Within GFN1-xTB (tight binding), alpha-titanium ([11-20] axis strained uniaxially by -1%) is found to have a volume of 18 Å³/atom. Experimentally, unstrained Ti (P63/mmc) has a volume of 17.66 Å³/atom (diffraction).
Within DFT (PBEsol), tetragonal MoHgSr2O6 (I4/m, tetragonal) (remark: doubtful) is found to have a hole mass (harmonic mean over directions) of 2.231 m_e.
trigonal SnInNaF6 (P312, trigonal) was studied in HISS, where its elastic Debye temperature equals 179.2 K.
Within PET-OMat-S (machine-learned potential), WNi3Zn2 (P4/mmm) is found to have a lowest optical phonon at the zone centre (negative if imaginary) of 90.95 cm⁻¹.
Within OFR2, tetragonal AlHg2AgS4 (I-42m, tetragonal) (remark: doubtful) is found to have a hole mass (harmonic mean over directions) of 1.125 m_e.
Within DFT (PBEsol), cubic Cu4AgTa (F-43m, cubic) is found to have an energy of formation of 0.1 eV/atom.
Within MACE-MPA-0 (machine-learned potential), cubic Sn3In5Ni4 (P-43m, cubic) is found to have a transverse speed of sound in a polycrystal of 2.164 km/s and an elastic Debye temperature of 263.6 K.
tetragonal ordered AlAs0.5Sb0.5 (I-42d, tetragonal) ((001)-plane biaxial strain: -1.2%) was studied in PET-MAD-S 1.6 (machine-learned potential), where its mean lattice thermal conductivity at 300 K equals 31.91 W/(m K), its lattice thermal conductivity across the c axis at 300 K equals 32.50 W/(m K), its lattice thermal conductivity along the c axis at 300 K equals 30.73 W/(m K) and its mean lattice thermal conductivity at 300 K with a single isotope of each element equals 32.41 W/(m K).
orthorhombic Cu3Ba2S5 (Cmmm, orthorhombic) ((001)-plane biaxial strain: +3%) was studied in r2SCAN meta-GGA, where its lowest optical phonon at the zone centre (negative if imaginary) equals -51.01 cm⁻¹.
tetragonal ordered Mg0.2Zn0.8O (I4/mmm, tetragonal) ((100)-plane biaxial strain: -0.75%) was studied in r2SCAN meta-GGA, where its volume equals 10 Å³/atom.
Within r2SCAN meta-GGA, rhombohedral NiCoLa2O6 (R-3, rhombohedral) is found to have a lowest optical phonon at the zone centre (negative if imaginary) of 80.14 cm⁻¹.
Within PET-OMAD-S (machine-learned potential), tetragonal In5ZnHf2Li4 (I4/mmm, tetragonal) is found to have a volume of 18 Å³/atom.
tetragonal Lu2Ba3O7 (I4/mmm, tetragonal) ((110)-plane biaxial strain: -1%) was studied in DFT (PBEsol), where its density of states within about 0.4 eV of the Fermi level equals 0.815 states/eV per atom, its energy relative to the unstrained cell equals 1.870 meV/atom and its mean in-plane stress, positive in tension equals -1.975 GPa.
Within SevenNet-0 (machine-learned potential), rhombohedral ordered Ta0.5Nb0.5C (R3m, rhombohedral) is found to have an elastic constant C44 of 116.4 GPa, a Poisson's ratio (Hill average) of 0.312, a longitudinal speed of sound in a polycrystal of 6.486 km/s, a transverse speed of sound in a polycrystal of 3.389 km/s and an elastic Debye temperature of 498.2 K.
Within DFT (PBEsol), hexagonal Ca3SeC3 (P-6m2, hexagonal) is found to have a volume of 18 Å³/atom.
Sn4SSeTe2 (R-3m) was studied in PET-MAD-S 1.6 (machine-learned potential), where its lowest optical phonon at the zone centre (negative if imaginary) equals -46.97 cm⁻¹.
Within MACE-MPA-0 (machine-learned potential), cubic BTaO4 (F-43m, cubic) (remark: without LO-TO splitting) is found to have a top optical phonon of 1023 cm-1.
tetragonal Al2CuAsS2 (I-4m2, tetragonal) (in the unit cell of CuAl2AsSe2) was studied in PET-OMat-S (machine-learned potential), where its lowest optical phonon at the zone centre (negative if imaginary) equals 66.20 cm⁻¹.
cubic Ru3Ta (Pm-3m, cubic) was studied in r2SCAN+SOC, where its volume equals 15 Å³/atom.
Within PET-MAD-S 1.6 (machine-learned potential), cubic Zn6Ir (Fm-3m, cubic) is found to have a lowest optical phonon at the zone centre (negative if imaginary) of 85.10 cm⁻¹.
Within DFT (PBEsol), tetragonal PbSnHf4As6 (I-42m, tetragonal) ((100)-plane biaxial strain: +0.8%) is found to have a lowest optical phonon at the zone centre (negative if imaginary) of 42.48 cm⁻¹.
Within SOGGA, tetragonal magnesium thiogallate (MgGa2S4) (P-42m, tetragonal) is found to have a volume of 21 Å³/atom. When MgGa2S4 (C2/c) is measured, the volume is 20.81 Å³/atom (diffraction).
tetragonal CdCuAgSiSe4 (I-4, tetragonal) was studied in r2SCAN+D3(BJ), where its energy of formation equals -0.4 eV/atom.
Within r2SCAN+D3(BJ)+SOC, tetragonal Sn2AgMgSr (I-4m2, tetragonal) is found to have a calculated band gap of 0.0 eV.